Calculated properties

Calculations on an indium dopant on a zinc site in rhombohedral Zn₃Al₂S₆ (space group R3, rhombohedral) (substituted fraction x = 1/9) with HSEsol yield a calculated widest gap near the Fermi level of 2.278 eV, a calculated gap between filled and empty levels of 0.483 eV, a net spin moment of the cell of 0.999 μB and a largest spin moment on one atom of 0.293 μB.

With PBE+D3(BJ), we obtain for a two-dimensional crystal of rhombohedral InSbTe₃ (space group R3m, rhombohedral) (2 monolayers) a cleavage energy of 0.5 J/m².

Calculations on a two-dimensional crystal of hexagonal BiTeCl (bismuth tellurochloride) (space group P6₃mc, hexagonal) (3 monolayers) with r²SCAN+rVV10 yield a calculated smallest direct gap of 0.583 eV. Experimentally, BiTeCl (P63mc) has a band gap of 0.77 eV (an absorption edge that doping may raise slightly, at 5 K, by infrared transmission, on thin flakes).

Calculations on α-tellurium monoiodide with MACE-MPA-0+D3(BJ) (machine-learned potential) yield a volume of 38 Å³ per atom. In the lab, it shows a volume of 38.50 Å³/atom (diffraction).

With GGA-PBEsol, we obtain for the (11-20) surface of CdZnSe2 (space group R3m) (8.3 Å film) a surface energy of 0.3 J/m².

With GGA-PBE, we obtain for tetragonal Fe₆PtGe (space group P4/mmm, tetragonal) a net moment of 1.8 μB per atom.

With GGA-PBEsol, we obtain for a bismuth dopant on a germanium site in tetragonal FeNi₂Ge (space group P4/mmm, tetragonal) (doped with 25% bismuth) (remark: not the ground state) a density of states within about 0.4 eV of the Fermi level of 0.938 states/eV per atom, a spin polarisation near the Fermi level of -46.44 %, a net spin moment of the cell of 9.216 μB and a largest spin moment on one atom of 2.074 μB.

With PBE+D3(BJ), we obtain for monoclinic indium monoselenide (space group C2/m, monoclinic) an energy of formation of -0.5 eV per atom. Measurements on InSe (phase not stated) find a formation enthalpy of -28 kcal/mol (298 K).

Calculations on a (100)-oriented surface of tetragonal Cu₃Se₂ (space group P4̄2₁m, tetragonal) (9.4 Å thick) with GGA-PBEsol yield a surface energy of 1.1 J/m².

With HSE06@PBE, we obtain for the (11-20) surface of InGaP2 (space group P3m1) (4.0 Å film) a calculated band gap of 2.6 eV. Experiment gives bulk InGaP2 (phase not stated) a band gap of 1.8 eV.

Calculations on B2AsSb (space group R3m) with PBE+D4 yield an energy of formation of 0.3 eV per atom.

With GGA-PBE, we obtain for a (001)-oriented surface of tetragonal KNa₂SbS₄ (space group I4̄2m, tetragonal) (11.7 Å thick) an electron affinity of 4.0 eV.

With PBE+D3(BJ), we obtain for orthorhombic SrH₄O₃ (space group Pmc2₁, orthorhombic) a lattice constant a of 3.674 Å, a lattice constant b of 6.132 Å and a lattice constant c of 6.629 Å.

With LDA, we obtain for a (112̄0)-oriented surface of hexagonal close-packed iridium (8.3 Å thick) a work function of 5.4 eV. Experimentally, Ir (phase not stated) has a work function of 5.4 eV (zero-temperature intercept of linear fit in T).

Calculations on hexagonal PbFCl (space group P6₃/mmc, hexagonal) with r²SCAN yield an energy of formation of -2.0 eV per atom. When PbFCl (P4/nmm) is measured, the formation enthalpy is -534.7 kJ/mol, or -1.847 eV/atom (298 K).

With GGA-PBE, we obtain for tetragonal AgHf₂Sb₃ (space group P4̄m2, tetragonal) a density of states within about 0.4 eV of the Fermi level of 0.483 states/eV per atom.